Simulation summary

With HSE06, we obtain for the (100) tetragonal LaPtPdGa₂ surface [#129] (8.6 Å thin film) (remark: doubtful: it includes the strain energy of another functional's geometry) a surface formation energy of 1.16 J/m². As measured, ZnTe (P63mc) has a band gap of 2.3 eV (nanostructure, micro-photoluminescence of single nanowires at room temperature). With DSH, we obtain for wurtzite ZnTe [#186] a computed largest gap near EF of 2.671 eV and a computed gap between the highest occupied and lowest unoccupied levels of 2.671 eV. With HSE06, we obtain for the (010) surface of YO2 [C2/m] (5.6 Å film) a surface formation energy of 1.43 J/m². With HSE06, we obtain for Ag substituting for Pd in Sc4Ru3Pd [P4/mmm] (1 in 4) an energy of substitution of 1.55 eV.